Computed values

Formula & Symmetry & Theory & Remark & Formation energy [eV/atom] & experiment \\
\hline
cubic CaSrTiZrO$_6$ & F$\bar{4}$3m & r2SCAN & doubtful: it includes the strain energy of another functional's geometry & -3.5 & - \\
trigonal GaIn$_2$P$_2$As & P3m1 & PBE & - & -0.3 & - \\
rhombohedral NaLiBi$_2$O$_6$ & R3 & PBEsol+D3(BJ) & - & -1.3 & - \\
HfSiO4 & P-6m2 & SevenNet-l3i5+D3(BJ) (machine-learned potential) & - & -3.0 & HfSiO4 (hafnon (zircon structure), I41/amd): formation enthalpy = -2050.6 kJ/mol (298 K, drop solution calorimetry) \\
orthorhombic KPbIClBr & Pmmm & LDA & - & -1.3 & - \\
orthorhombic Pb$_3$Ge$_5$ & C222 & SevenNet-l3i5 (machine-learned potential) & - & 0.2 & - \\
orthorhombic HCrO$_2$ & Cmcm & r2SCAN & - & -1.9 & Cr2O3(H2O) (phase not stated): formation enthalpy = -358 kcal/mol (298 K) \\
hexagonal NaYPd$_{10}$ & P6/mmm & PBEsol & - & -0.2 & - \\
Er5Pr3Ni2Sn2 & F-43m & PBE & - & -0.4 & - \\
tetragonal PbSn$_4$Se$_5$ & I4/mmm & PBEsol & - & -0.5 & - \\
KBr & Pm-3m & rSCAN & - & -2.0 & KBr (Fm-3m): formation enthalpy = -393.8 kJ/mol (single crystal, 298.15 K, solution calorimetry) \\
orthorhombic K$_2$Zn$_3$P$_2$Br$_2$ & Ima2 & PBEsol & doubtful: it includes the strain energy of another functional's geometry & -0.7 & - \\
monoclinic La$_7$Co$_4$C$_9$ & C2/m & PBE & - & -0.2 & - \\
BaAl2HfO6 & Imm2 & PBEsol & - & -3.0 & - \\
Ga2PAs & F-43m & PET-OMat-S (machine-learned potential) & - & -0.4 & - \\
tetragonal K$_5$Sr$_2$Bi$_3$ & I4/mmm & PBE & - & -0.6 & - \\
monoclinic In$_2$TeS & P2$_1$/m & PBE+D2 & doubtful: it includes the strain energy of another functional's geometry & -0.2 & - \\
tetragonal NaMgBi & P4/nmm & PBEsol & - & -0.4 & - \\
rhombohedral Cs$_4$BiNbCl$_{12}$ & R$\bar{3}$m & r2SCAN & doubtful: it includes the strain energy of another functional's geometry & -1.8 & - \\
trigonal AuBiSn$_2$ & P$\bar{3}$m1 & PBEsol & - & -0.1 & - \\
tetragonal Tl$_2$Ge$_2$Cl$_3$Br$_3$ & P$\bar{4}$m2 & SevenNet-l3i5 (machine-learned potential) & - & -0.8 & - \\
B1 RbCl & - & PET-OMat-S+D3(BJ) (machine-learned potential) & - & -2.2 & formation enthalpy = -430.5 kJ/mol, or -2.231 eV/atom (298 K, thermochemical table) \\
orthorhombic NaAuClI & Pmm2 & SevenNet-0+D3(BJ) (machine-learned potential) & doubtful: it relaxed to a cell whose proportions differ from the given one's by over 8% & -0.9 & - \\
rhombohedral Cs$_2$TeCl$_3$Br$_3$ & R3m & PET-OMAD-S+D3(BJ) (machine-learned potential) & - & -1.4 & - \\
ScGe2SbTe5 & P3m1 & LDA & doubtful: it includes the strain energy of another functional's geometry & -0.4 & - \\
tetragonal GaAgTe$_2$ & P$\bar{4}$2$_1$m & LDA & - & 0.0 & GaAgTe2 (I-42d): formation enthalpy = -140.2 kJ/mol \\
trigonal Al$_2$MoO$_6$ & P$\bar{3}$1m & PBEsol & - & -2.6 & - \\
monoclinic In$_4$P$_2$AsSb & Pm & PET-OMat-S+D3(BJ) (machine-learned potential) & - & -0.1 & - \\
Hf4Fe6CoGe6 & Im-3m & PBE & - & -0.5 & - \\
HfTaN2 & R3m & PBE & doubtful: it includes the strain energy of another functional's geometry & -1.0 & - \\
hexagonal AlN & P$\bar{6}$m2 & rev-vdW-DF2 & - & -1.1 & AlN (P63mc): formation enthalpy = -318 kJ/mol (298.15 K) \\
Bi2In2Se3Te3 & Cm & PBE+D3(BJ) & - & -0.2 & - \\